Simulation summary

r²SCAN predicts that Ca4AuHg3 (space group P4/mmm, tetragonal) has a ΔE_f of -0.65 eV atom⁻¹.

r2SCAN+rVV10 predicts that BeAlB (space group F-43m, cubic) has a magnetic moment of 0.00 μ_B/atom.

r²SCAN gives AgNiCl3 (space group R3c) a bulk modulus of 57 GPa.

r²SCAN gives CaMg2F6 (space group P-31m, trigonal) a density of 3.00 g/cm3, an energy relative to competing phases of 25 meV per atom and a cohesive energy of the solid of 5.14 eV atom⁻¹.

r²SCAN predicts that α-copper pyroarsenate has a V/N of 12.6 Å³/atom. When Cu2As2O7 (C2/c) is measured, the volume is 12.40 Å³/atom (293 K, diffraction).

r²SCAN gives EuV2Os4Si2 (space group I4/mmm, tetragonal) a modulus of rigidity of 114 GPa and a modulus of elasticity of 285 GPa.

GGA-PBE predicts that Na3NbSe4 (space group I-43m, cubic) has a magnetic moment of 0.00 μ_B/atom.

r²SCAN gives cubic perovskite rubidium lead fluoride a ΔE_f of -2.64 eV atom⁻¹.

HSE predicts that BaHg2O2Cl2 (space group Cmmm, orthorhombic) has a theoretical E_g (direct) of 3.50 eV, a density of 6.39 g/cm3 and an energy relative to competing phases of 36 meV per atom.

r2SCANh gives BeAl2S4 (space group Pnma, orthorhombic) a theoretical E_g (direct) of 2.78 eV and a density of 2.52 g/cm3.

r2SCAN+rVV10 gives BaTiSe3 (barium titanium selenide) (space group P63mc, hexagonal) a V/N of 25.9 Å³/atom.

r²SCAN gives MgZnGa (space group P4/nmm) a ΔE_f of -0.13 eV atom⁻¹.